DFT results

According to DFT (PBEsol), a neutral Nb vacancy (next to 2 C and 4 N) in CN2NbTi2 [Amm2] (supercell size: 24 atoms) (remark: doubtful: it relaxed to a cell whose proportions differ from the given one's by over 8%) has a density of states N(E) averaged over approximately E_F ± 0.4 eV of 0.344 states/eV per atom. At the DFT (PBE) level, Li2MnCoAs2 [P-4m2] (remark: doubtful) shows a lattice parameter a of 3.808 Å and a unit-cell parameter c of 6.226 Å. According to DFT (PBEsol), HfSSe3Sn [P1] has an average volume per atom of 22.2 A^3/atom. At the DFT (PBEsol) level, P substituting for Se in ZnSe [Imm2] (under -0.75% of biaxial strain in the (110) plane, 1 in 16) shows a substitution energy E_sub of 1.76 eV. At the DFT (PBEsol) level, Bi2O2S (101) [I4/mmm] (11.1-Å-thick slab) shows a conduction band minimum below the vacuum level of 3.24 eV. At the PBE+D3(BJ) level, Cr substituting for W in TaWS4 [P-6m2] (1 in 4) (remark: doubtful) shows a substitution energy E_sub of 0.74 eV. At the DFT (PBEsol) level, tetragonal rutile O2V (remark: doubtful: it includes the strain energy of another functional's geometry) shows a formation energy per atom of -2.46 eV per atom. Experiment gives it a formation enthalpy of -713 kJ/mol (tetragonal). At the PET-MAD-S 1.6 (machine-learned potential) level, C49-Si2Ti (001) (7.2-Å-thick slab) shows a surface energy of 1.86 J m⁻². According to HSE06 hybrid DFT, Ba2Si (111) [Fm-3m] (4.6-Å-thick slab) has a computed minimum direct band gap of 1.196 eV. At the DFT (PBE) level, a neutral O vacancy (next to 1 V) in AlHf2O8V [I-4] (supercell size: 24 atoms) shows a total spin magnetic moment of the cell of 2 μB and a maximum local spin moment of 1.237 μB. According to PET-OMat-S (machine-learned potential), SnSiC2 [I-42d] has an elastic stiffness c44 of 159.1 GPa, a Poisson's ratio from the Hill-averaged bulk and shear moduli of 0.197, an empirically estimated Vickers hardness of 18.45 GPa, an isotropic aggregate V_P of 7.739 km/s, a v_t (polycrystal) of 4.752 km/s and a Debye temperature derived from elastic moduli of 662.3 K. At the r2SCAN meta-GGA level, the (101) surface of C16 Zr2Ni [I4/mcm] (10.2 Å film) shows a work function of 3.53 eV. According to r2SCAN meta-GGA, In substituting for Si (next to 1 Ge, 4 Si and 5 W) in GeSi5W3 [Fmm2] (x_In = 20%) has a density of states N(E) averaged over approximately E_F ± 0.4 eV of 0.274 states/eV per atom. According to DFT (PBE), Cd2HfO4 [Pbam] has an electron effective mass of 0.23 m_e. At the GFN1-xTB (tight binding) level, diamond-cubic Ge [Fd-3m] shows an average volume per atom of 24.4 A^3/atom. Experimentally, it has a volume of 22.64 Å³/atom (298 K, diffraction). According to DFT-LDA, a freestanding sheet of rhombohedral graphite (C) (3-layer stack) has a cleavage energy E_cl of 0.13 J m⁻². According to LAK, GaLaMg [P-62m] (remark: doubtful: it includes the strain energy of another functional's geometry) has a formation energy per atom of -0.55 eV per atom. According to TPSS, Th2Zn [I4/mcm] (remark: doubtful: it includes the strain energy of another functional's geometry) has a formation energy per atom of -0.16 eV per atom. According to HSE06 hybrid DFT, Al2HfO6Pb (11-20) [P-3m1] (5.2-Å-thick slab) has an ionisation energy of 5.50 eV. According to DFT (PBEsol), C2TaTi [R-3m] has a density of states N(E) averaged over approximately E_F ± 0.4 eV of 0.297 states/eV per atom. At the PET-OMat-S (machine-learned potential) level, the (100) surface of Hf3Ge2 [P4/mbm] (10.6 Å film) shows a surface energy of 2.08 J m⁻². At the DFT (PBEsol) level, the (001) surface of TiO2 [Pnma] (9.0 Å film) shows an ionisation energy of 6.66 eV. Experimentally, TiO2 (P42/mnm) has an ionisation energy of 7.36 eV (single crystal, (001) face, photoelectron spectroscopy). According to DFT (PBEsol), Al [I4/mmm] (remark: doubtful: the k-mesh, or the interpolation on it, may be too coarse) has a lattice parameter a of 2.827 Å, a unit-cell parameter c of 4.057 Å and a mean nearest-neighbour (NN) spacing of 2.827 Å. At the r2SCAN+D3(BJ) level, As substituting for O (4-fold site) in A-La2O3 (substitution level 1/18) (remark: doubtful: it includes the strain energy of another functional's geometry) shows a substitution energy E_sub of 8.15 eV. According to DFT (PBEsol), CuNiSeTe (11-20) [R3m] (3.7-Å-thick slab) (remark: doubtful) has a density of states N(E) averaged over approximately E_F ± 0.2 eV of 0.617 states/eV per atom. At the MS2 level, Bi substituting for Si in B20 CoSi (substitution level 1/16) (remark: doubtful: it includes the strain energy of another functional's geometry) shows a substitution energy E_sub of 4.08 eV. At the PET-OMat-S (machine-learned potential) level, L10 CoPt (110) (11.4-Å-thick slab) shows a surface energy of 2.17 J m⁻². At the HSE06@PBE level, the (11-20) surface of LiBSe2 [P3m1] (3.5 Å film) shows a conduction band minimum below the vacuum level of 2.90 eV. At the DFT (PBE) level, alpha-Ca (110) (11.7-Å-thick slab) shows a work function of 2.82 eV. When Ca (Fm-3m) is measured, the work function is 2.91 eV. At the DFT (PBE) level, ordered Hf0.75Zr0.25N [Pm-3m] shows a v_t (polycrystal) of 3.590 km/s and a Debye temperature derived from elastic moduli of 521.9 K. At the SevenNet-0 (machine-learned potential) level, a neutral O vacancy (next to 3 Nb and 1 Zr) in HfZrNb2O8 [Pm] (24-atom cell, from the pure elements) shows a defect formation enthalpy ΔH_f of 4.37 eV. At the DFT (PBE) level, In substituting for Ge in β-Ge3N4 [P63/m] (1 in 12) shows a lattice parameter a of 8.235 Å, a unit-cell parameter c of 3.154 Å, a mean distance between the dopant and its 4 nearest neighbours of 2.058 Å and an atomic volume change ΔΩ/Ω_0 of 3.383 %.